{"compound": "ordered SnS0.2Se0.8", "space_group": "C2/m", "system": "P = 1.5 GPa", "method": "GGA-PBEsol", "unit-cell parameter a [Å]": 13.73, "b-axis length [Å]": 4.148, "length of lattice vector c [Å]": 10.13, "theoretical density [g/cm3]": 6.221, "mean nearest-neighbour (NN) spacing [Å]": 2.904, "distance from sulfur to the closest atom in its first coordination shell [Å]": 2.869}
{"compound": "MoWC", "space_group": "Pca21", "system": "-0.8% [001] uniaxial strain", "method": "r2SCAN meta-GGA", "unit-cell parameter a [Å]": 6.080, "b-axis length [Å]": 4.743, "length of lattice vector c [Å]": 5.172, "theoretical density [g/cm3]": 12.99, "mean nearest-neighbour (NN) spacing [Å]": 2.096, "distance from carbon to the closest atom in its first coordination shell [Å]": 2.096}
{"compound": "Zn3Pd2Ce", "space_group": "P6/mmm", "method": "GGA-PBEsol", "unit-cell parameter a [Å]": 5.233, "length of lattice vector c [Å]": 4.309, "theoretical density [g/cm3]": 8.924, "mean nearest-neighbour (NN) spacing [Å]": 2.689, "experimental value": "a = 5.384, c = 4.277 Å (X-ray diffraction)"}
{"compound": "WTa2B6", "space_group": "R-3m", "system": "-2% [11-20] uniaxial strain", "method": "r2SCAN meta-GGA", "unit-cell parameter a [Å]": 5.281, "length of lattice vector c [Å]": 10.13, "theoretical density [g/cm3]": 12.56, "mean nearest-neighbour (NN) spacing [Å]": 1.940, "distance from tungsten to the closest atom in its first coordination shell [Å]": 2.412, "maximum first-shell W–neighbour separation r_max [Å]": 2.435}
{"compound": "Co2RhNi2Al5", "space_group": "Amm2", "system": "+1% biaxial strain in the (010) plane", "method": "r2SCAN meta-GGA", "unit-cell parameter a [Å]": 2.875, "b-axis length [Å]": 4.061, "length of lattice vector c [Å]": 20.66, "theoretical density [g/cm3]": 6.516, "mean nearest-neighbour (NN) spacing [Å]": 2.476, "distance from rhodium to the closest atom in its first coordination shell [Å]": 2.488}
{"compound": "PbRhHf", "space_group": "Pnma", "system": "+1.5% [100] uniaxial strain", "method": "r2SCAN meta-GGA", "unit-cell parameter a [Å]": 7.051, "b-axis length [Å]": 4.250, "length of lattice vector c [Å]": 8.146, "theoretical density [g/cm3]": 13.29, "mean nearest-neighbour (NN) spacing [Å]": 2.747, "distance from hafnium to the closest atom in its first coordination shell [Å]": 2.720}
{"compound": "AlCo3Rh3Ta", "space_group": "Amm2", "method": "r2SCAN meta-GGA", "unit-cell parameter a [Å]": 4.202, "b-axis length [Å]": 5.321, "length of lattice vector c [Å]": 9.178, "theoretical density [g/cm3]": 11.22, "mean nearest-neighbour (NN) spacing [Å]": 2.557, "distance from aluminum to the closest atom in its first coordination shell [Å]": 2.565}
{"compound": "TiAl2", "space_group": "Pmmn", "system": "-0.75% biaxial strain in the (001) plane", "method": "r2SCAN meta-GGA", "unit-cell parameter a [Å]": 3.061, "b-axis length [Å]": 3.739, "length of lattice vector c [Å]": 8.491, "theoretical density [g/cm3]": 3.480, "mean nearest-neighbour (NN) spacing [Å]": 2.793, "distance from titanium to the closest atom in its first coordination shell [Å]": 2.797, "experimental value": "unstrained TiAl2 (I41/amd): density = 3.512 g/cm³ (X-ray density)"}
{"compound": "CoRu8Nb2Ta", "space_group": "Cm", "method": "r2SCAN meta-GGA", "unit-cell parameter a [Å]": 9.428, "b-axis length [Å]": 5.450, "length of lattice vector c [Å]": 6.667, "theoretical density [g/cm3]": 11.96, "mean nearest-neighbour (NN) spacing [Å]": 2.697, "β (conventional cell) [degrees]": 90.11}
{"compound": "ordered AgCl0.5I0.5", "space_group": "P3m1", "system": "+0.5% [11-20] uniaxial strain", "method": "GGA-PBEsol", "unit-cell parameter a [Å]": 4.384, "length of lattice vector c [Å]": 7.049, "theoretical density [g/cm3]": 5.331, "mean nearest-neighbour (NN) spacing [Å]": 2.617, "distance from silver to the closest atom in its first coordination shell [Å]": 2.550, "maximum first-shell Ag–neighbour separation r_max [Å]": 2.779}
{"compound": "Pb3O4", "space_group": "Pbam", "system": "(001)-plane biaxial strain: +0.5%", "method": "HSE06 hybrid DFT", "unit-cell parameter a [Å]": 7.178, "b-axis length [Å]": 9.995, "length of lattice vector c [Å]": 3.434, "theoretical density [g/cm3]": 9.242, "mean nearest-neighbour (NN) spacing [Å]": 2.205, "distance from lead to the closest atom in its first coordination shell [Å]": 2.146, "experimental value": "unstrained Pb3O4 (minium, P42/mbc): density = 9100 kg/m³, or 9.1 g/cm³"}
{"compound": "WVNbTaTe8", "space_group": "Cm", "system": "(100)-plane biaxial strain: +3%", "method": "r²SCAN+rVV10", "unit-cell parameter a [Å]": 27.66, "b-axis length [Å]": 3.760, "length of lattice vector c [Å]": 6.493, "theoretical density [g/cm3]": 7.739, "mean nearest-neighbour (NN) spacing [Å]": 2.764, "distance from vanadium to the closest atom in its first coordination shell [Å]": 2.759}
{"compound": "WNbGe2Si2", "space_group": "C2/m", "system": "P = 2.5 GPa", "method": "r2SCAN meta-GGA", "unit-cell parameter a [Å]": 8.732, "b-axis length [Å]": 3.282, "length of lattice vector c [Å]": 6.583, "theoretical density [g/cm3]": 9.066, "mean nearest-neighbour (NN) spacing [Å]": 2.658, "distance from niobium to the closest atom in its first coordination shell [Å]": 2.711}
{"compound": "NbSiSe", "space_group": "P4/nmm", "system": "(001)-plane biaxial strain: +0.8%", "method": "r²SCAN+D3(BJ)", "unit-cell parameter a [Å]": 3.445, "length of lattice vector c [Å]": 9.246, "theoretical density [g/cm3]": 6.050, "mean nearest-neighbour (NN) spacing [Å]": 2.592, "distance from selenium to the closest atom in its first coordination shell [Å]": 2.714, "maximum first-shell Se–neighbour separation r_max [Å]": 2.714}
{"compound": "Mn3P", "space_group": "Cmcm", "method": "GGA-PBEsol", "unit-cell parameter a [Å]": 3.453, "b-axis length [Å]": 14.83, "length of lattice vector c [Å]": 3.450, "theoretical density [g/cm3]": 7.362, "mean nearest-neighbour (NN) spacing [Å]": 2.260, "distance from manganese to the closest atom in its first coordination shell [Å]": 2.216, "experimental value": "Mn3P (I-4): density = 6.7 g/cm³"}
{"compound": "CuFeCa2O4", "space_group": "C2/m", "system": "P = 4.5 GPa", "method": "r2SCAN meta-GGA", "unit-cell parameter a [Å]": 15.78, "b-axis length [Å]": 3.236, "length of lattice vector c [Å]": 7.659, "theoretical density [g/cm3]": 4.476, "mean nearest-neighbour (NN) spacing [Å]": 1.992, "mean distance between the calcium site and the 7 closest atoms [Å]": 2.446}
{"compound": "Sc3GeN", "space_group": "Pm-3m", "system": "P = 6 GPa", "method": "r2SCAN meta-GGA", "unit-cell parameter a [Å]": 4.283, "theoretical density [g/cm3]": 4.681, "mean nearest-neighbour (NN) spacing [Å]": 2.319, "distance from scandium to the closest atom in its first coordination shell [Å]": 2.142, "maximum first-shell Sc–neighbour separation r_max [Å]": 2.142, "dilatation ΔV/V [%]": -4.383}
{"compound": "SnNiIrZr", "space_group": "R3m", "system": "+2.4% [11-20] uniaxial strain", "method": "GGA-PBEsol", "unit-cell parameter a [Å]": 4.491, "length of lattice vector c [Å]": 11.02, "theoretical density [g/cm3]": 11.70, "mean nearest-neighbour (NN) spacing [Å]": 2.726, "maximum first-shell Zr–neighbour separation r_max [Å]": 3.247, "mean strain normal to the load axis [%]": -1.025}
{"compound": "AgCuSc2O4", "space_group": "C2/m", "method": "r2SCAN meta-GGA", "unit-cell parameter a [Å]": 24.39, "b-axis length [Å]": 3.223, "length of lattice vector c [Å]": 5.567, "theoretical density [g/cm3]": 5.064, "mean nearest-neighbour (NN) spacing [Å]": 1.984, "β (conventional cell) [degrees]": 102.8}
{"compound": "Bi2FeZr3Hf3", "space_group": "P-62m", "method": "r2SCAN meta-GGA", "unit-cell parameter a [Å]": 7.855, "length of lattice vector c [Å]": 3.648, "theoretical density [g/cm3]": 10.93, "mean nearest-neighbour (NN) spacing [Å]": 2.831}
{"compound": "IrCoLa", "space_group": "Imma", "system": "P = 10 GPa", "method": "r2SCAN meta-GGA", "unit-cell parameter a [Å]": 5.116, "b-axis length [Å]": 5.377, "length of lattice vector c [Å]": 7.178, "theoretical density [g/cm3]": 13.12, "mean nearest-neighbour (NN) spacing [Å]": 2.695, "distance from iridium to the closest atom in its first coordination shell [Å]": 2.581}
{"compound": "Al8NiCoRh6", "space_group": "I4/mmm", "system": "(001)-plane biaxial strain: -1.5%", "method": "r2SCAN meta-GGA", "unit-cell parameter a [Å]": 4.122, "length of lattice vector c [Å]": 23.74, "theoretical density [g/cm3]": 7.827, "mean nearest-neighbour (NN) spacing [Å]": 2.524, "distance from nickel to the closest atom in its first coordination shell [Å]": 2.477, "maximum first-shell Ni–neighbour separation r_max [Å]": 2.477}
{"compound": "Pd8SbP2", "space_group": "C2/m", "system": "(100)-plane biaxial strain: +1.5%", "method": "r2SCAN meta-GGA", "unit-cell parameter a [Å]": 7.272, "b-axis length [Å]": 10.98, "length of lattice vector c [Å]": 4.454, "theoretical density [g/cm3]": 10.01, "mean nearest-neighbour (NN) spacing [Å]": 2.419, "distance from palladium to the closest atom in its first coordination shell [Å]": 2.376}
{"compound": "Ni5Ba6O15", "space_group": "R32", "system": "P = 3 GPa", "method": "r2SCAN meta-GGA", "unit-cell parameter a [Å]": 9.832, "length of lattice vector c [Å]": 12.65, "theoretical density [g/cm3]": 6.383, "mean nearest-neighbour (NN) spacing [Å]": 2.024, "distance from barium to the closest atom in its first coordination shell [Å]": 2.538, "maximum first-shell Ba–neighbour separation r_max [Å]": 2.996, "experimental value": "Ni5Ba6O15 (R32) at ambient pressure: a = 9.889, c = 12.867 Å (single crystal, single-crystal X-ray diffraction)"}
{"compound": "Ti5C2N3", "space_group": "Immm", "method": "r2SCAN meta-GGA", "unit-cell parameter a [Å]": 3.020, "b-axis length [Å]": 4.268, "length of lattice vector c [Å]": 15.10, "theoretical density [g/cm3]": 5.210, "mean nearest-neighbour (NN) spacing [Å]": 2.118, "distance from titanium to the closest atom in its first coordination shell [Å]": 2.111}
{"compound": "MnS", "space_group": "P42/mnm", "system": "at 2.5 GPa", "method": "GGA-PBEsol", "unit-cell parameter a [Å]": 6.483, "length of lattice vector c [Å]": 3.589, "theoretical density [g/cm3]": 3.831, "mean nearest-neighbour (NN) spacing [Å]": 2.273, "distance from manganese to the closest atom in its first coordination shell [Å]": 2.273, "maximum first-shell Mn–neighbour separation r_max [Å]": 2.277, "experimental value": "MnS (Fm-3m) at ambient pressure: density = 4 g/cm³"}
{"compound": "CuRh5Mn2", "space_group": "I4/mmm", "system": "P = 4 GPa", "method": "GGA-PBEsol", "remark": "not the ground state", "unit-cell parameter a [Å]": 5.283, "length of lattice vector c [Å]": 7.325, "theoretical density [g/cm3]": 11.18, "mean nearest-neighbour (NN) spacing [Å]": 2.616, "distance from copper to the closest atom in its first coordination shell [Å]": 2.616, "maximum first-shell Cu–neighbour separation r_max [Å]": 2.641}
{"compound": "Ge3Se2S", "space_group": "Amm2", "system": "(001)-plane biaxial strain: -0.8%", "method": "r²SCAN+rVV10", "unit-cell parameter a [Å]": 3.690, "b-axis length [Å]": 8.946, "length of lattice vector c [Å]": 8.276, "theoretical density [g/cm3]": 4.958, "mean nearest-neighbour (NN) spacing [Å]": 2.489, "distance from selenium to the closest atom in its first coordination shell [Å]": 2.498}
{"compound": "HfGa2MgO6", "space_group": "R3", "system": "+3% [0001] uniaxial strain", "method": "HSE06 hybrid DFT", "unit-cell parameter a [Å]": 5.096, "length of lattice vector c [Å]": 14.20, "theoretical density [g/cm3]": 6.834, "mean nearest-neighbour (NN) spacing [Å]": 1.949, "distance from magnesium to the closest atom in its first coordination shell [Å]": 2.067, "maximum first-shell Mg–neighbour separation r_max [Å]": 2.143}
{"compound": "Co3FeGe", "space_group": "Cmcm", "method": "r2SCAN meta-GGA", "unit-cell parameter a [Å]": 4.003, "b-axis length [Å]": 14.29, "length of lattice vector c [Å]": 4.008, "theoretical density [g/cm3]": 8.847, "mean nearest-neighbour (NN) spacing [Å]": 2.448, "distance from germanium to the closest atom in its first coordination shell [Å]": 2.452}
{"compound": "Bi2S3", "space_group": "P21/m", "method": "GGA-PBEsol", "unit-cell parameter a [Å]": 7.225, "b-axis length [Å]": 3.998, "length of lattice vector c [Å]": 9.732, "theoretical density [g/cm3]": 6.078, "mean nearest-neighbour (NN) spacing [Å]": 2.714, "β (conventional cell) [degrees]": 91.83, "experimental value": "Bi2S3 (orthorhombic, Pnma): density = 6.81 g/cm³"}
{"compound": "PtTiTe4", "space_group": "P2/m", "system": "P = 1.5 GPa", "method": "r²SCAN+D3(BJ)", "unit-cell parameter a [Å]": 5.884, "b-axis length [Å]": 3.921, "length of lattice vector c [Å]": 6.719, "theoretical density [g/cm3]": 8.070, "mean nearest-neighbour (NN) spacing [Å]": 2.710, "distance from platinum to the closest atom in its first coordination shell [Å]": 2.683}